Compound  Symmetry  Case  Method  Result  experimental value
SrCu2O2  I41/amd  -  r²SCAN+rVV10  formation energy -1.55 eV/atom  -
GaAl3P4  P-43m  -  r2SCAN meta-GGA  theoretical band-gap energy 1.94 eV  -
GePdZr<sub>2</sub>  P2<sub>1</sub>/m  (1 0 0) slab, slab: large  the study of adsorption in BEEF-vdW (on RPBE's structures)  σ<sub>BEEF</sub>-vdW(ΔE<sub>ads</sub>(C)) 0.26 eV; BEEF-vdW ensemble standard deviation of the CH<sub>3</sub> adsorption energy 0.16 eV; σ<sub>BEEF</sub>-vdW(ΔE<sub>ads</sub>(C) − ΔE<sub>ads</sub>(CH<sub>3</sub>)) 0.29 eV  -
Sb<sub>2</sub>Sc  I4/mcm  -  r2SCAN meta-GGA  formation energy -0.59 eV/atom  -
Cu<sub>2</sub>MgSnTe<sub>4</sub>  I-4  -  r2SCAN meta-GGA  cell volume per atom 29.9 Å3/atom  -
CdInSbTe  Pmn21  -  r²SCAN+rVV10  theoretical direct band gap 0.56 eV  -
Fe3Ir5  Cmmm  -  r2SCAN meta-GGA  cell volume per atom 13.6 Å3/atom  -
Co<sub>4</sub>Ga<sub>11</sub>Mn<sub>9</sub>  C2/m  -  r2SCAN meta-GGA  minimum site-exchange energy of two unlike atoms -0.03 eV  -
YCoSi2  Cmcm  (101) surface, no spin  r2SCAN meta-GGA  surface formation energy 1.65 J/m^2  -
NiAs-type PV  -  (10-10) slab  r²SCAN+rVV10  surface formation energy 2.03 J/m^2  -
Ta12Al  R-3m  -  r2SCAN meta-GGA  net magnetic moment μ 0.00 μ_B/atom  -
CrIn<sub>15</sub>P<sub>8</sub>Sb<sub>8</sub>  C2  -  r²SCAN+rVV10  formation energy -0.22 eV/atom  -
Zn2SnSiP4  I-4  interstitial Ag  r²SCAN, against HSE06's band edges  donor depth below E<sub>c</sub> 0.16 eV; acceptor CTL w.r.t. VBM 1.78 eV; depth ΔE of the deepest defect level from the closer of E<sub>c</sub> and E<sub>v</sub> 0.16 eV  -
roterbärite (BiCuPdSe<sub>3</sub>)  -  -  HSE06 hybrid DFT  theoretical band-gap energy 1.00 eV  -
MnP<sub>2</sub>V  P-3m1  -  r2SCAN meta-GGA  largest atomic magnetic moment 3.07 μ_B; saturation magnetisation μ_0M_s 0.00 T; modulus of the electron spin polarization P(E<sub>F</sub>) 0.00 %; FM stabilisation energy against the most favourable competing order -23 meV per magnetic atom  -
B<sub>2</sub>BaBe<sub>2</sub>O<sub>6</sub>  Fddd  -  r2SCAN meta-GGA  cell volume per atom 10.9 Å3/atom  volume = 10.89 Å³/atom (diffraction)